{"formula": "Ge", "xc": "PW91", "remark": "doubtful", "polycrystalline longitudinal elastic wave velocity v_l [km s⁻¹]": 4.795, "transverse sound velocity v_t of the polycrystalline aggregate [km s⁻¹]": 2.863, "Debye characteristic temperature from elastic data [K]": 327.4, "measured": "longitudinal speed of sound 5400 m/s (low frequency), transverse speed of sound 3.1 km/s (293 K), Debye temperature 378 K (diamond cubic, calorimetric, from low-temperature heat capacity)"}
{"formula": "zinc-blende CdSe", "sg": "F-43m", "xc": "DFT-PBEsol", "polycrystalline longitudinal elastic wave velocity v_l [km s⁻¹]": 3.590, "transverse sound velocity v_t of the polycrystalline aggregate [km s⁻¹]": 1.651, "Debye characteristic temperature from elastic data [K]": 181.8, "measured": "CdSe (P63mc): longitudinal speed of sound 3.68 km/s (polycrystal, 295 K, ultrasonic pulse-echo), Debye temperature 181 K; CdSe (hexagonal, class 6mm, P63mc): transverse speed of sound 1540 m/s, or 1.54 km/s (piezoelectrically stiffened shear mode v4D)"}
{"formula": "InP", "xc": "DFT-PBEsol", "polycrystalline longitudinal elastic wave velocity v_l [km s⁻¹]": 4.772, "transverse sound velocity v_t of the polycrystalline aggregate [km s⁻¹]": 2.588, "Debye characteristic temperature from elastic data [K]": 292.5, "measured": "longitudinal speed of sound 5.13 km/s (zincblende, 300 K), transverse speed of sound 3.103 km/s (zincblende, 300 K, one of two shear modes), Debye temperature 420 K"}
{"formula": "Mg3Zn2CdTe6", "sg": "Cm", "xc": "DFT-PBEsol", "polycrystalline longitudinal elastic wave velocity v_l [km s⁻¹]": 3.588, "transverse sound velocity v_t of the polycrystalline aggregate [km s⁻¹]": 1.769, "Debye characteristic temperature from elastic data [K]": 187.1}
{"formula": "Al6PSb3As2", "sg": "Pm", "xc": "PET-OMat-S (machine-learned potential)", "polycrystalline longitudinal elastic wave velocity v_l [km s⁻¹]": 5.239, "transverse sound velocity v_t of the polycrystalline aggregate [km s⁻¹]": 2.975, "Debye characteristic temperature from elastic data [K]": 331.4}
{"formula": "galena (PbS)", "sg": "Fm-3m", "xc": "PET-OMAD-S (machine-learned potential)", "polycrystalline longitudinal elastic wave velocity v_l [km s⁻¹]": 3.354, "transverse sound velocity v_t of the polycrystalline aggregate [km s⁻¹]": 1.808, "Debye characteristic temperature from elastic data [K]": 203.5, "measured": "longitudinal speed of sound 3450 m/s (300 K, ultrasonic pulse-echo), transverse speed of sound 2.05 km/s (from the shear modulus and density), Debye temperature 225 K (cubic NaCl, calorimetric, three-dimensional Debye fit, 50 K to room temperature)"}
{"formula": "SnSiGe2O8", "sg": "P-1", "xc": "DFT-PBEsol", "polycrystalline longitudinal elastic wave velocity v_l [km s⁻¹]": 8.233, "transverse sound velocity v_t of the polycrystalline aggregate [km s⁻¹]": 4.670, "Debye characteristic temperature from elastic data [K]": 725.7}
{"formula": "ordered CsI0.25Br0.75", "sg": "Im-3m", "xc": "DFT-PBE", "polycrystalline longitudinal elastic wave velocity v_l [km s⁻¹]": 2.180, "transverse sound velocity v_t of the polycrystalline aggregate [km s⁻¹]": 1.224, "Debye characteristic temperature from elastic data [K]": 114.2}